Simulation summary

DFT (PBE) run on Re₂S₃Te (#156) finished: total magnetic moment per atom = 0.1 μB per atom
LAK run on Ca₂FeNbO₆ (#123) finished: total magnetic moment per atom = 0.5 μB per atom
LAK run on VSn2NbTe8 (P2/m) finished: total magnetic moment per atom = 0.2 μB per atom
DFT (r2SCAN) run on La₃FePbO₈ (#63) finished: total magnetic moment per atom = 0.4 μB per atom
PBE+U run on Rb₃CuMnO₄ (#63) finished: total magnetic moment per atom = 0.6 μB per atom
vdW-DF-cx run on FePt (#221) (remark: not the ground state) finished: total magnetic moment per atom = 1.7 μB per atom; vs observed: FePt (P4/mmm): net moment = 1.7 μB/atom
DFT (r2SCAN) run on Sr₄Ti₂MnO₁₀ (#139) finished: total magnetic moment per atom = 0.2 μB per atom
DFT (r2SCAN) run on TiPt₃Al₆ (#38), pressurized to 5 GPa finished: total magnetic moment per atom = 0.2 μB per atom
DFT (PBEsol) run on FeCo7 (P-6m2) finished: total magnetic moment per atom = 1.7 μB per atom
DFT (PBE) run on Fe2Ge3Si (Fmm2) finished: total magnetic moment per atom = 0.0 μB per atom
DFT (PBE) run on Co2Ag2AlAs (P3m1), +1.5% uniaxial strain along [0001] (remark: doubtful) finished: total magnetic moment per atom = 0.0 μB per atom